DFT results

FeRh<sub>5</sub>Zn<sub>2</sub> [No. 139] by r²SCAN -> average volume per atom 13 Å^3/atom
P<sub>2</sub>Pt<sub>2</sub>Sr [No. 129] by r²SCAN -> average volume per atom 18 Å^3/atom
AgCuHfZn [No. 216] by r²SCAN -> average volume per atom 16 Å^3/atom
MnNd<sub>2</sub>O<sub>6</sub>Zn [No. 12] by r²SCAN+U -> average volume per atom 12 Å^3/atom
SrTeO3 [R-3] by r²SCAN+rVV10 -> average volume per atom 18 Å^3/atom; vs experimental value: SrTeO3 (C2): volume = 17.89 Å³/atom (295 K, diffraction)
Ir<sub>4</sub>RhSc<sub>5</sub> [No. 123] by r²SCAN -> average volume per atom 17 Å^3/atom
Br<sub>6</sub>CuKSb [No. 5] by r²SCAN+rVV10 -> average volume per atom 33 Å^3/atom
GeLi<sub>4</sub>SiZn<sub>2</sub> [No. 187] by r²SCAN -> average volume per atom 16 Å^3/atom
Ag<sub>2</sub>In<sub>2</sub>Zn [No. 15] by r²SCAN -> average volume per atom 20 Å^3/atom
NbPd<sub>2</sub>ScSn<sub>2</sub> [No. 31] by r²SCAN -> average volume per atom 21 Å^3/atom
Y3Al5 [Cmcm] by r²SCAN -> average volume per atom 22 Å^3/atom
Ge<sub>4</sub>Hf<sub>3</sub>Sc [No. 6] by r²SCAN -> average volume per atom 18 Å^3/atom
AuGa<sub>2</sub>LaRh [No. 129] by r²SCAN -> average volume per atom 20 Å^3/atom
C<sub>2</sub>LaMn<sub>2</sub> [No. 139] by r²SCAN -> average volume per atom 13 Å^3/atom
Cu<sub>2</sub>Si<sub>2</sub>Y [No. 139] by r²SCAN -> average volume per atom 16 Å^3/atom
BrPaSSe [No. 156] by r²SCAN+rVV10 -> average volume per atom 29 Å^3/atom